DFT results

Task: estimate the r2SCAN+U result for NiVF<sub>4</sub> [Pmna].
Answer: D<sub>calc</sub> 3.46 g/cm3 and energy relative to competing phases 372 meV atom⁻¹

Experiment gives MgMo2O7 (P21/c) a volume of 15.68 Å³/atom (diffraction).
Task: estimate the r²SCAN result for MgMo<sub>2</sub>O<sub>7</sub> [C2].
Answer: volume 15 Å3/atom

Task: estimate the r²SCAN result for NbV6W2 [P-3m1].
Answer: maximum atomic magnetic moment μ<sub>max</sub> 0.96 Bohr magnetons, saturation magnetisation μ_0M_s 0.00 T and abs(P(E<sub>F</sub>)) 0.00 %

Task: estimate the r2SCAN+rVV10 result for Zn<sub>2</sub>S<sub>3</sub> [I4<sub>1</sub>/amd].
Answer: D<sub>calc</sub> 3.60 g/cm3, energy relative to competing phases 69 meV atom⁻¹ and E<sub>coh</sub> 3.23 eV/atom

Task: estimate the r2SCAN+rVV10 result for Zn<sub>3</sub>O<sub>2</sub>Te [I4/mmm].
Answer: formation energy -1.0 eV/atom

Task: estimate the r2SCAN+U result for Cs2BaU2O7 [I4/mmm].
Answer: volume 19 Å3/atom

Q: What does HSE06 fit to orders give for SrV<sub>2</sub>O<sub>5</sub> [C2/c] (transition: Néel)?
A: The MFA antiferromagnetic ordering temperature T_N by total-energy mapping with the HSE06 hybrid functional is 171 K and the Weiss temperature θ from exchange constants fitted to HSE06 spin-configuration energies is 152 K.

Q: What does r2SCAN+rVV10 give for Al<sub>5</sub>BiP<sub>4</sub> [P1] (NM calculation)?
A: The theoretical band-gap energy is 1.7 eV.

Task: estimate the r²SCAN result for Mg<sub>2</sub>TaO<sub>4</sub> [Pmma].
Answer: D<sub>calc</sub> 6.17 g/cm3, energy relative to competing phases 88 meV atom⁻¹ and E<sub>coh</sub> 6.16 eV/atom

Q: What does r²SCAN give for LiScSn (210) [F-43m] (remark: perhaps lowered by a distortion)?
A: The surface formation energy is 0.7 J/m^2.

Q: What does r2SCAN+rVV10 give for the (100) surface of KYP2O7 [P21/c]?
A: The surface formation energy is 0.8 J/m^2.

Task: estimate the r²SCAN result for LaGaWO<sub>6</sub> [P2/c].
Answer: volume 14 Å3/atom

Task: estimate the r2SCAN+U result for V<sub>2</sub>MoO<sub>4</sub> [P4<sub>1</sub>22].
Answer: compression modulus 184 GPa

Q: What does r²SCAN give for Zr<sub>7</sub>N<sub>8</sub> (130) [Cmcm]?
A: The electron work function is 2.3 eV.

Experimentally, Cr2GeC (P63/mmc) has a shear modulus of 80 GPa (ultrasound) and a Young's modulus of 200 GPa (polycrystal).
Task: estimate the GGA-PBEsol result for Cr<sub>2</sub>GeC MAX phase.
Answer: G 92 GPa and elastic modulus 241 GPa

Q: What does r²SCAN give for LiMgRhH<sub>6</sub> [F-43m]?
A: The magnetic moment per atom is 0.0 μ_B/atom.